| Formula | Space group | System | Method | Remark | Cell volume per atom [A^3/atom] | measured |
|---|---|---|---|---|---|---|
| Hf4GaPb | #97 | - | r²SCAN | - | 21 | - |
| InAl3Sb2P2 | #156 | +0.5% strain applied along the [1-100] axis | revTPSS | - | 26 | - |
| TiAgZn | #187 | - | SevenNet-0 (machine-learned potential) | - | 17 | - |
| AlGe2Sb | #122 | (001) in-plane biaxial strain of +0.8% | LAK | - | 28 | - |
| Sr4Sc4In3Ga | #107 | -2% strain applied along the [110] axis | PET-OMat-S (machine-learned potential) | - | 31 | - |
| SrZn5 | #191 | - | vdW-DF2 | - | 22 | SrZn5 (Pnma): volume 19.59 Å³/atom (diffraction) |
| LaYRu2Co2B4 | #21 | +0.75% strain applied along the [100] axis | rev-vdW-DF2 | - | 14 | - |
| Ru2AuAl3 | #65 | - | PBEsol | - | 14 | - |
| CdBeSSe | #156 | - | vdW-DF-cx | - | 21 | - |
| TiRuAl2 | #216 | under 12 GPa pressure | PBEsol | - | 13 | - |
| Ag3ScIn2Se6 | #12 | - | PET-OMat-S (machine-learned potential) | - | 28 | - |
| NbNiCuAl | #186 | - | PET-OMat-S (machine-learned potential) | - | 14 | - |
| ordered Sr0.5Ca0.5O | #166 | (11-20) in-plane biaxial strain of -1.5% | PBEsol | - | 15 | - |
| ordered Mg0.6Hg0.4Te | #160 | - | LDA | - | 33 | - |
| WCo3Al2 | #123 | (001) in-plane biaxial strain of -0.75% | r²SCAN+rVV10 | - | 12 | - |
| chalcopyrite AGS | - | +2.4% strain applied along the [110] axis | PBEsol | - | 21 | unstrained AgGaS2 (I-42d): volume 21.15 Å³/atom (diffraction) |
| MgBi2HfO6 | #146 | - | r²SCAN | - | 14 | - |
| Cd3HgSb4As4 | R3m | - | CHGNet 0.3.0 (machine-learned potential) | doubtful: it relaxed to a cell whose proportions differ from the given one's by over 8% | 27 | - |
| ZrSn2Se6 | #12 | - | optB88-vdW | - | 27 | - |
| Co3RhO8 | #166 | - | r²SCAN+D3(BJ) | doubtful | 10 | - |
| Mg6NiPtPd4 | #139 | +1.6% strain applied along the [001] axis | HSE06 | - | 16 | - |
| PtSnS4 | #12 | - | rVV10 | doubtful: it relaxed to a cell whose proportions differ from the given one's by over 8% | 22 | - |
| YZr2N3 | #139 | - | AM05 | - | 12 | - |
| MgHg2WN4 | #121 | - | r²SCAN | - | 15 | - |
| Ba2AuCuP2 | #187 | - | vdW-DF-cx | - | 24 | - |
| BaZnAlSi2 | #119 | - | r²SCAN | - | 21 | - |
| KNaLiVSe4 | #82 | - | LDA | - | 25 | - |
| Zn2Hg2SeTe3 | P3m1 | -0.8% biaxial strain in the (10-10) plane | r²SCAN | - | 30 | - |
| AuSnSb | #216 | - | PET-OMat-S (machine-learned potential) | - | 27 | - |
| In4N3As | P3m1 | -3.6% uniaxial strain along [0001] | r²SCAN | - | 18 | - |
| TaV2SiC4 | #156 | (10-10) in-plane biaxial strain of -1% | HISS | - | 11 | - |
| MgZr2Au3 | P4/mmm | - | mBEEF | - | 18 | - |